We ran DFT-LDA on Mg2CdZnTe4 [P-4m2] (pressurized to 6 GPa) and found that its volume per atom is 28 Å³/atom.
We ran HSE06 hybrid DFT on FeSnSi [I4/mmm] and found that its calculated band-gap energy is 0.0 eV.
We ran DFT (PBEsol) on In4Sn [C2/m] (-1.5% isotropic strain within the (001) plane) and found that its density of electronic states g(E) within roughly 0.2 eV on either side of the Fermi level is 0.435 states/eV per atom and its average in-plane stress (σ_xx + σ_yy)/2 (tensile > 0) is -1.440 GPa.
When Y3RuZn2 [P4/mmm] is calculated with HISS, the lowest optical-branch frequency at the BZ center (negative for an imaginary mode) is 82.49 cm^-1.
We ran r2SCAN meta-GGA on TiTa2Ir [P42/mmc] and found that its ΔE_f is -0.6 eV atom⁻¹.
We ran r2SCAN meta-GGA on In4GeSb2Te [I-42m] and found that its volume per atom is 34 Å³/atom.
When In2PN [P-4m2] is calculated with PET-OMat-S (machine-learned potential) (remark: metallic, and in good metals electrons carry most of the heat; the lattice part leaves out scattering by electrons, so may be too high), the direction-averaged lattice contribution to the thermal conductivity at room temperature is 29.14 W/m-K, the κ_L perpendicular to c at room temperature is 30.49 W/m-K, the phonon thermal conductivity along the c-axis at room temperature is 26.44 W/m-K and the mean κ_lat of the monoisotopic crystal at room temperature is 29.23 W/m-K.
When zirconium nitride iodide (ZrNI) [P4/nmm] is calculated with HSE06+D3(BJ), the lowest optical-branch frequency at the BZ center (negative for an imaginary mode) is 34.30 cm^-1.
We ran r2SCAN meta-GGA on W3Ta [Ama2] (remark: doubtful) and found that its density of electronic states g(E) within roughly 0.2 eV on either side of the Fermi level is 0.655 states/eV per atom.
When Cs3La3Te5S [Cm] is calculated with MACE-MPA-0 (machine-learned potential), the volume per atom is 43 Å³/atom.
We ran HSE06 hybrid DFT on V5Ru [Cmmm] ((100) in-plane biaxial strain of +1.5%, no out-of-plane cell relaxation) and found that its density of electronic states g(E) within roughly 0.2 eV on either side of the Fermi level is 0.705 states/eV per atom, its strain energy per atom is 9.219 meV per atom and its average in-plane stress (σ_xx + σ_yy)/2 (tensile > 0) is 7.299 GPa.
When CrRh4 [I4/m] (+0.5% uniaxial strain parallel to [100]) is calculated with WC, the density of electronic states g(E) within roughly 0.2 eV on either side of the Fermi level is 1.070 states/eV per atom, the spin polarisation in the vicinity of the Fermi level is 21.34 % and the maximum site-projected spin moment is 2.240 Bohr magnetons.
We ran HSE06 hybrid DFT on bismuth oxyselenide (Bi2O2Se) [I4/mmm] (-3% isotropic strain within the (110) plane) and found that its calculated lowest direct bandgap is 2.131 eV, its strain energy per atom is 20.90 meV per atom and its average in-plane stress (σ_xx + σ_yy)/2 (tensile > 0) is -6.250 GPa.
We ran r2SCAN meta-GGA on BaScAgS2Se [Cmcm] (pressurized to 2 GPa) (remark: without LO-TO splitting) and found that its highest optical phonon frequency at Γ is 314 cm^-1.
We ran HSE06 hybrid DFT on Ca2AuPd [P4/mmm] and found that its volume per atom is 23 Å³/atom.
We ran r²SCAN+SOC on Mg2LaAg2 [I4/mmm] and found that its volume per atom is 24 Å³/atom.
When Ca4As2ClBr [P2/m] is calculated with HSE06 hybrid DFT, the volume per atom is 28 Å³/atom.
We ran DFT-LDA on YV2Ga2 [I4/mmm] (at 20 GPa) and found that its density of electronic states g(E) within roughly 0.2 eV on either side of the Fermi level is 0.895 states/eV per atom.
When Cu2ZnSiS2Se2 [Fmm2] is calculated with DFT (PBEsol), the electron effective mass m* is 0.14 m₀.
We ran HSE06 hybrid DFT on MgCd4S2Se3 [Imm2] (+1.5% isotropic strain within the (001) plane) and found that its calculated band-gap energy is 2.0 eV.
We ran HSE06 hybrid DFT on chalcostibite copper antimony disulfide (-1.5% isotropic strain within the (001) plane) and found that its calculated band-gap energy is 1.7 eV. Experimentally, unstrained CuSbS2 (Pnma) has a band gap of 1.4 eV (powder, diffuse reflectance).
We ran N12 on NaBaTeF [P4/nmm] and found that its electron effective mass m* is 0.32 m₀.
We ran HSE06 hybrid DFT on strontium hafnate (SrHfO3) [Cmcm] (+3% isotropic strain within the (010) plane) and found that its calculated band-gap energy is 5.3 eV. As measured, unstrained SrHfO3 (cubic perovskite, Pm-3m) has a band gap of 6.1 eV.
We ran PET-MAD-S 1.6 (machine-learned potential) on SrCu2P4 [I4/mmm] and found that its incompressibility is 82 GPa.